First-principles data

formula & symmetry & case & method & remark & volume [Å³/atom] & experimental value \\
\hline
trigonal RuTiHfN3 & P3m1 & - & GGA-PBEsol & - & 10.1 & - \\
zircon-type ScPO4 & - & (001) biaxial strain, ε = -1% & LDA & - & 9.9 & unstrained ScPO4 (I41/amd): volume 10.43 Å³/atom (diffraction) \\
tetragonal NiCa3O4F & I4/mcm & - & PBE+U & - & 12.7 & - \\
trigonal ordered Cd0.5Zn0.5O & P3m1 & (0001) biaxial strain, ε = +1.5% & GGA-PBE & - & 14.9 & - \\
NbWCo4 & F-43m & - & r²SCAN & doubtful & 12.6 & - \\
monoclinic Sb4Bi3Br3 & C2/m & - & GGA-PBE & - & 35.1 & - \\
orthorhombic ordered Cd0.4Hg0.6Se0.4Te0.6 & Imm2 & (001) biaxial strain, ε = +3% & PET-OMat-S (machine-learned potential) & - & 34.7 & - \\
orthorhombic TiGeO4 & Cmmm & (001) biaxial strain, ε = +0.8% & PET-OMat-S+D3(BJ) (machine-learned potential) & - & 10.2 & - \\
cubic Zn3P2 & Pn-3m & - & PBE+D3(BJ) & - & 18.0 & Zn3P2 (P42/nmc): volume 18.59 Å³/atom (diffraction) \\
rhombohedral Al2Cu3Pt3 & R-3m & - & GGA-PBE & - & 14.8 & - \\
zinc-blende AlP & F-43m & -0.75% uniaxial strain along [001] & GFN1-xTB (tight binding) & - & 21.4 & - \\
high-temperature clinoenstatite (MgSiO3) & - & - & PW91 & - & 11.1 & MgSiO3 (Pbca): volume 10.42 Å³/atom (diffraction) \\
antiperovskite MgCNi3 & - & at 3 GPa & r²SCAN & - & 10.7 & - \\
orthorhombic MnS & Cmc2_1 & +0.5% [001] uniaxial strain & SevenNet-0 (machine-learned potential) & doubtful & 22.6 & unstrained MnS (F-43m): volume 21.95 Å³/atom (diffraction) \\
tetragonal ordered NaTa0.5Nb0.5O3 & P4/m & - & MACE-MPA-0 (machine-learned potential) & - & 12.4 & - \\
CsCl-type TiRu & - & - & GGA-PBE & - & 14.6 & volume 14.42 Å³/atom (diffraction) \\
monoclinic ordered Sn0.2Ge0.8S0.2Se0.8 & C2/m & - & GGA-PBEsol & - & 21.9 & - \\
trigonal Ge5Si & P3m1 & at 1 GPa & GGA-PBEsol & - & 22.1 & - \\
cubic spinel In2ZnO4 & - & (001) biaxial strain, ε = +1% & MACE-MPA-0 (machine-learned potential) & - & 13.3 & - \\
Lu2ScAlO6 & P-6m2 & - & LDA & - & 11.7 & - \\
tetragonal In2AgGe2 & I4_1/amd & - & PET-OMAD-S (machine-learned potential) & - & 22.5 & - \\
trigonal ordered Hg0.125Cd0.875S0.75Te0.25 & P3m1 & (0001) biaxial strain, ε = +1% & MACE-MPA-0+D3(BJ) (machine-learned potential) & - & 28.0 & - \\
orthorhombic ordered W0.75Mo0.25S1.5Se0.5 & Imm2 & (010) biaxial strain, ε = -2% & GFN1-xTB (tight binding) & - & 17.0 & - \\
SnPbGe2 & P-4m2 & +1.5% uniaxial strain along [100] & MACE-MPA-0 (machine-learned potential) & - & 30.5 & - \\